First-principles data

Within HSE06@PBE, BiZrBaNaO6 [No. 216] is found to have a calculated electronic band gap of 3.17 eV. Al2In3Sc2N7 [No. 160] (+1.5% uniaxial strain along [0001]) was studied in r2SCAN, where its cell length a equals 3.147 angstrom, its length of lattice vector c equals 54.79 angstrom, its crystallographic density Dx equals 6.218 g/cm^3, its mean nearest-neighbour (NN) spacing equals 2.203 angstrom, its shortest bond length from Al to its first coordination sphere equals 2.129 angstrom and its distance from Al to its farthest first-shell neighbor equals 2.145 angstrom. Within vdW-DF-cx, PbHg2P2 [No. 115] is found to have an enthalpy of formation of 0.29 eV per atom. C54 TiSi2 [Fddd] (-1% biaxial strain in the (001) plane) was studied in PET-OMat-S (machine-learned potential), where its E_strained − E_unstrained equals 2.747 meV per atom and its average in-plane normal stress (+ tensile, − compressive) equals -3.113 GPa. Within PBE, Mo3TaC4 [No. 221] is found to have a Poisson's ratio (Hill) of 0.280, a longitudinal sound speed in the polycrystalline material of 7.452 km/s, a polycrystalline shear wave velocity of 4.120 km/s and a Debye characteristic temperature from elastic data of 621.4 K. ZnCd2Te3 [No. 44] was studied in Stillinger-Weber (force field), where its B0 equals 46 GPa. Ti2LiTe4 [No. 227] was studied in MACE-MPA-0 (machine-learned potential) (remark: without LO-TO splitting), where its highest optical phonon frequency at Γ equals 363 cm^-1. ordered In0.5Ga0.5Se0.5Te0.5 [No. 69] (-0.75% uniaxial strain along [010]) was studied in PET-OMAD-S (machine-learned potential), where its V/N equals 26.6 Å3/atom. Within PET-MAD-S 1.6 (machine-learned potential), Nb4CS3 [No. 156] is found to have a GH of 89.92 GPa, a polycrystalline Young's modulus (Hill) of 231.2 GPa, an elastic tensor component C11 of 267.9 GPa, an elastic tensor component C12 of 110.2 GPa, an elastic tensor component C13 of 141.9 GPa and an elastic tensor component C33 of 304.9 GPa. Within MACE-MPA-0 (machine-learned potential), a sheet of Mn2PAsS6 is found to have an enthalpy of formation of -0.38 eV per atom. NiCo3 [No. 10] was studied in MACE-MPA-0 (machine-learned potential), where its GH equals 98.27 GPa, its polycrystalline Young's modulus (Hill) equals 255.0 GPa, its Poisson's ratio (Hill) equals 0.297, its longitudinal sound speed in the polycrystalline material equals 6.159 km/s, its polycrystalline shear wave velocity equals 3.308 km/s and its Debye characteristic temperature from elastic data equals 496.2 K. Within LDA, ordered W0.5Mo0.5Te2 [No. 164] (-0.8% biaxial strain in the (0001) plane) is found to have a hole conductivity effective mass (directional harmonic mean) of 0.576 m0. zinc-blende GaN was studied in PBE, where its total (electronic + ionic) dielectric constant equals 11.1. Experimentally, it has a static permittivity of 9.3 (zincblende). SiGeO4 [P21/c] (+2.25% biaxial strain in the (001) plane) was studied in r2SCAN, where its conduction-band effective mass equals 0.36 m0. Within PBE, ordered Hf0.25Zr0.75C [No. 12] (+1.5% biaxial strain in the (010) plane) is found to have a cell length a of 11.18 angstrom, a b lattice parameter of 3.295 angstrom, a length of lattice vector c of 5.835 angstrom, a crystallographic density Dx of 7.852 g/cm^3, a mean nearest-neighbour (NN) spacing of 2.352 angstrom and a shortest bond length from Zr to its first coordination sphere of 2.357 angstrom. Within LDA (VWN), AlBN2 [No. 187] (at 6 GPa) is found to have a calculated electronic band gap of 1.91 eV. AlHfCaSrO6 [No. 216] was studied in revTPSS, where its calculated electronic band gap equals 0.00 eV. rhombohedral TiBaO3 was studied in PBE, where its enthalpy of formation equals -3.11 eV per atom. In experiments on TiBaO3 (P4mm), the formation enthalpy is -1660 kJ/mol (298 K, Barin's thermochemical tables). Co3CdO4 [No. 6] was studied in PBE (remark: not the ground state), where its magnetization M equals 1.13 μB per atom. Within PBEsol, ordered GaP0.25As0.75 [No. 8] is found to have a minimum optical phonon frequency ω_min at the Γ point (imaginary modes negative) of 54.84 cm^-1. Within HSE06, a freestanding sheet of MoSe2 is found to have a calculated electronic band gap of 1.90 eV. Within BLYP, Y2InGaO6 [P-6m2] (on the lattice of Sc2InGaO6) is found to have a hole conductivity effective mass (directional harmonic mean) of 1.290 m0. TaFeSr2O6 [No. 123] (+1.6% uniaxial strain along [100]) was studied in PBEsol (remark: doubtful), where its E_strained − E_unstrained equals 2.844 meV per atom and its σ (uniaxial, tension positive) equals 4.500 GPa. Within PET-OMAD-S (machine-learned potential), Be2Hf2AlSb [P-6m2] (+0.8% biaxial strain in the (0001) plane) is found to have a V/N of 16.2 Å3/atom.